With DFT-r2SCAN, we obtain for TiNb2Si2 (titanium niobium silicide) in P4/mbm, #127 a lattice parameter a of 6.668 Å, a lattice parameter c of 3.493 Å, a ρ of 6.199 g/cm³ and an average distance from each atom to its closest neighbor of 2.514 Å. Calculations on MnNiV2O7 (manganese nickel vanadium oxide) in C2, #5 (-3% uniaxial strain along [001]) with DFT-r2SCAN (remark: not the ground state) yield a lattice parameter a of 6.433 Å, a lattice parameter b of 8.659 Å, a lattice parameter c of 4.826 Å, a ρ of 4.143 g/cm³, an average distance from each atom to its closest neighbor of 1.771 Å and a minimum distance from Ni to its nearest neighbors of 2.037 Å. With DFT-r2SCAN, we obtain for indium antimonide in Cmcm, #63 a lattice parameter a of 6.079 Å, a lattice parameter b of 6.165 Å, a lattice parameter c of 18.42 Å, a ρ of 6.831 g/cm³, an average distance from each atom to its closest neighbor of 2.968 Å and a minimum distance from Sb to its nearest neighbors of 2.855 Å. In experiments on InSb (F-43m), the density is 5.77 g/cm³ (300 K). With DFT-r2SCAN, we obtain for intermetallic TaTi3Co12 in Immm, #71 (at 1.5 GPa) (remark: doubtful) a lattice parameter a of 4.973 Å, a lattice parameter b of 7.660 Å, a lattice parameter c of 9.953 Å, a ρ of 9.037 g/cm³, an average distance from each atom to its closest neighbor of 2.473 Å and a minimum distance from Ti to its nearest neighbors of 2.465 Å. Calculations on ordered Cd0.2Zn0.8O in Immm, #71 (+4.5% uniaxial strain along [010]) with DFT-r2SCAN yield a lattice parameter a of 3.022 Å, a lattice parameter b of 4.634 Å, a lattice parameter c of 15.25 Å, a ρ of 7.058 g/cm³, an average distance from each atom to its closest neighbor of 2.105 Å and a minimum distance from Cd to its nearest neighbors of 2.291 Å. Calculations on In8Ge3 (indium germanide) in C2/m, #12 (+3.6% biaxial strain in the (001) plane) with DFT-PBEsol yield a lattice parameter a of 10.27 Å, a lattice parameter b of 4.878 Å, a lattice parameter c of 10.41 Å, a ρ of 7.325 g/cm³, an average distance from each atom to its closest neighbor of 2.990 Å and a minimum distance from In to its nearest neighbors of 2.987 Å. With DFT-PBEsol, we obtain for intermetallic MgMnSn in P4/nmm, #129 (no spin) a lattice parameter a of 4.074 Å, a lattice parameter c of 6.542 Å, a ρ of 6.054 g/cm³ and an average distance from each atom to its closest neighbor of 2.681 Å. Calculations on ordered WGe0.75Si1.25 in Cm, #8 (+3.6% biaxial strain in the (010) plane) with DFT-r2SCAN yield a lattice parameter a of 8.223 Å, a lattice parameter b of 4.550 Å, a lattice parameter c of 9.549 Å, a ρ of 10.17 g/cm³, an average distance from each atom to its closest neighbor of 2.635 Å and a minimum distance from Si to its nearest neighbors of 2.617 Å. Calculations on LaAlS3 (lanthanum aluminum sulfide) in R-3c, #167 (+1.5% uniaxial strain along [1-100]) with DFT-HSE06 yield a lattice parameter a of 6.807 Å, a lattice parameter c of 15.45 Å, a ρ of 4.263 g/cm³, an average distance from each atom to its closest neighbor of 2.474 Å, a minimum distance from S to its nearest neighbors of 2.371 Å and a distance from S to its farthest first-shell neighbor of 2.426 Å. Calculations on BeCaPH in P3m1, #156 with DFT-HSE06 yield a lattice parameter a of 3.761 Å, a lattice parameter c of 4.408 Å, a ρ of 2.493 g/cm³ and an average distance from each atom to its closest neighbor of 1.846 Å. Calculations on Hf4NbC4 (hafnium niobium carbide) in I4/m, #87 (-3% biaxial strain in the (001) plane) with DFT-r2SCAN yield a lattice parameter a of 7.038 Å, a lattice parameter c of 4.715 Å, a ρ of 12.16 g/cm³, an average distance from each atom to its closest neighbor of 2.167 Å, a minimum distance from Hf to its nearest neighbors of 2.164 Å and a distance from Hf to its farthest first-shell neighbor of 2.359 Å. Calculations on Pd2SeS3 in P21 with r2SCAN+rVV10 yield a lattice parameter a of 5.646 Å, a lattice parameter b of 5.546 Å, a lattice parameter c of 7.591 Å, a ρ of 5.421 g/cm³, an average distance from each atom to its closest neighbor of 2.222 Å and a lattice angle β of the conventional cell of 90.08 degrees. With DFT-PBEsol, we obtain for MnFeGe (manganese iron germanide) in Pmmn, #59 (+1.6% biaxial strain in the (001) plane) a lattice parameter a of 3.179 Å, a lattice parameter b of 3.815 Å, a lattice parameter c of 6.369 Å, a ρ of 7.886 g/cm³, an average distance from each atom to its closest neighbor of 2.409 Å and a minimum distance from Fe to its nearest neighbors of 2.407 Å. With DFT-HSE06, we obtain for SnAg4SiS2Te4 in Cm, #8 (+1.2% uniaxial strain along [010]) a lattice parameter a of 7.427 Å, a lattice parameter b of 13.54 Å, a lattice parameter c of 6.877 Å, a ρ of 5.540 g/cm³, an average distance from each atom to its closest neighbor of 2.497 Å and a minimum distance from Si to its nearest neighbors of 2.185 Å. Calculations on HgGaCl4 (mercury gallium chloride) in P-1, #2 with rev-vdW-DF2 yield a lattice parameter a of 6.363 Å, a lattice parameter b of 6.432 Å, a lattice parameter c of 9.311 Å, a ρ of 4.225 g/cm³ and an average distance from each atom to its closest neighbor of 2.260 Å. With DFT-r2SCAN, we obtain for an atomically thin sheet of copper(II) chloride (+2.4% uniaxial strain in its plane, at right angles to a shortest lattice vector) a lattice parameter a of 3.297 Å, a lattice parameter b of 7.059 Å, an average distance from each atom to its closest neighbor of 2.276 Å, a thickness t measured between outermost atomic centres of 2.704 Å, a minimum distance from Cl to its nearest neighbors of 2.276 Å and a distance from Cl to its farthest first-shell neighbor of 2.276 Å. With DFT-PBEsol, we obtain for intermetallic Fe3Sn2 in R-3m, #166 (+1.5% biaxial strain in the (0001) plane) a lattice parameter a of 5.327 Å, a lattice parameter c of 19.27 Å, a ρ of 8.522 g/cm³, an average distance from each atom to its closest neighbor of 2.575 Å, a minimum distance from Fe to its nearest neighbors of 2.510 Å and a distance from Fe to its farthest first-shell neighbor of 2.799 Å. Experiment gives unstrained Fe3Sn2 (rhombohedral, R-3m) a = 5.344, c = 19.845 Å. With DFT-r2SCAN, we obtain for Nb3TaAs2P2 in Cm, #8 a lattice parameter a of 12.07 Å, a lattice parameter b of 3.391 Å, a lattice parameter c of 6.796 Å, a ρ of 8.346 g/cm³, an average distance from each atom to its closest neighbor of 2.554 Å and a lattice angle β of the conventional cell of 106.2 degrees. Calculations on intermetallic MoRu2Al6 in Fmmm, #69 with DFT-PBEsol yield a lattice parameter a of 4.484 Å, a lattice parameter b of 8.464 Å, a lattice parameter c of 13.49 Å, a ρ of 5.968 g/cm³ and an average distance from each atom to its closest neighbor of 2.583 Å. Calculations on ReSnTeS2Se in Cm (+1.5% biaxial strain in the (010) plane) with DFT-r2SCAN yield a lattice parameter a of 12.67 Å, a lattice parameter b of 7.033 Å, a lattice parameter c of 9.272 Å, a ρ of 6.256 g/cm³, an average distance from each atom to its closest neighbor of 2.487 Å and a minimum distance from S to its nearest neighbors of 2.335 Å. Calculations on c-indium oxide (+0.75% biaxial strain in the (111) plane) with DFT-r2SCAN yield a lattice parameter a of 10.21 Å, a ρ of 6.942 g/cm³, an average distance from each atom to its closest neighbor of 2.147 Å, a minimum distance from In to its nearest neighbors of 2.133 Å, a distance from In to its farthest first-shell neighbor of 2.244 Å and an out-of-plane strain ε⊥ for the (111) orientation of -0.731 %. Experimentally, unstrained In2O3 (D5_3, Ia-3) has a density of 7.179 g/cm³. Experimentally, unstrained In2O3 (cubic, Ia-3) has a = 10.1 Å (300 K). With HSE06+D3, we obtain for MoF6 in Im-3m (at 6 GPa) a lattice parameter a of 5.891 Å, a ρ of 3.410 g/cm³, an average distance from each atom to its closest neighbor of 1.807 Å and a Mo-site bond length averaged over the 6 nearest neighbours of 1.807 Å. As measured, MoF6 (orthorhombic, Pnma) at ambient pressure has a density of 3.27 g/cm³ (237 K). Calculations on MoSiGe in P3212, #153 (-1.5% biaxial strain in the (11-20) plane) with DFT-r2SCAN yield a lattice parameter a of 4.652 Å, a lattice parameter c of 6.579 Å, a ρ of 7.857 g/cm³, an average distance from each atom to its closest neighbor of 2.566 Å, a minimum distance from Ge to its nearest neighbors of 2.561 Å and a distance from Ge to its farthest first-shell neighbor of 2.757 Å. With DFT-r2SCAN, we obtain for intermetallic PdCuZn4 in C2/m, #12 a lattice parameter a of 8.664 Å, a lattice parameter b of 3.576 Å, a lattice parameter c of 5.514 Å, a ρ of 8.872 g/cm³, an average distance from each atom to its closest neighbor of 2.618 Å and a lattice angle β of the conventional cell of 109.0 degrees. Calculations on Zn3Pb2Se3Te2 in R3m, #160 (at 1 GPa) with DFT-r2SCAN yield a lattice parameter a of 4.157 Å, a lattice parameter c of 60.10 Å, a ρ of 6.109 g/cm³, an average distance from each atom to its closest neighbor of 2.612 Å and a Pb-site bond length averaged over the 4 nearest neighbours of 3.013 Å. Calculations on CaIrO3 in P6322 (+1% biaxial strain in the (0001) plane) with DFT-r2SCAN yield a lattice parameter a of 5.536 Å, a lattice parameter c of 5.164 Å, a ρ of 6.793 g/cm³, an average distance from each atom to its closest neighbor of 2.097 Å, a minimum distance from Ca to its nearest neighbors of 2.383 Å and a distance from Ca to its farthest first-shell neighbor of 2.383 Å. Calculations on MgY2S3 in P-3m1 with DFT-PBEsol yield a lattice parameter a of 3.782 Å, a lattice parameter c of 9.464 Å, a ρ of 4.226 g/cm³ and an average distance from each atom to its closest neighbor of 2.639 Å. With HSE06+D3, we obtain for C14H8Se2 in P21/c, #14 (at 1.5 GPa) a lattice parameter a of 11.68 Å, a lattice parameter b of 5.870 Å, a lattice parameter c of 7.842 Å, a ρ of 2.171 g/cm³, an average distance from each atom to its closest neighbor of 1.223 Å and a minimum distance from Se to its nearest neighbors of 1.866 Å. In experiments on C14H8Se2 (P21/c), a = 12.037, b = 6.025, c = 8.42 Å (on the paper's own axes). Calculations on intermetallic IrCo4Ni3 in P3m1, #156 with DFT-r2SCAN yield a lattice parameter a of 2.544 Å, a lattice parameter c of 16.20 Å, a ρ of 11.05 g/cm³ and an average distance from each atom to its closest neighbor of 2.471 Å. With DFT-HSE06, we obtain for scheelite-type ScVO4 in I41/a (+1% biaxial strain in the (001) plane) a lattice parameter a of 4.897 Å, a lattice parameter c of 10.55 Å, a ρ of 4.197 g/cm³, an average distance from each atom to its closest neighbor of 1.805 Å, a minimum distance from V to its nearest neighbors of 1.720 Å and a distance from V to its farthest first-shell neighbor of 1.720 Å. In the lab, unstrained ScVO4 (I41/amd) shows a density of 3600 kg/m³. With DFT-r2SCAN, we obtain for TaRuCo2 in I4/mmm (-0.8% biaxial strain in the (001) plane) a lattice parameter a of 3.677 Å, a lattice parameter c of 7.468 Å, a ρ of 13.15 g/cm³, an average distance from each atom to its closest neighbor of 2.600 Å, a minimum distance from Ru to its nearest neighbors of 2.600 Å and a distance from Ru to its farthest first-shell neighbor of 2.620 Å. With DFT-HSE06, we obtain for Hg4Mg3Se2Te5 in R3m, #160 (at 4 GPa) a lattice parameter a of 4.410 Å, a lattice parameter c of 74.78 Å, a ρ of 6.610 g/cm³, an average distance from each atom to its closest neighbor of 2.667 Å, a minimum distance from Mg to its nearest neighbors of 2.520 Å and a distance from Mg to its farthest first-shell neighbor of 2.732 Å.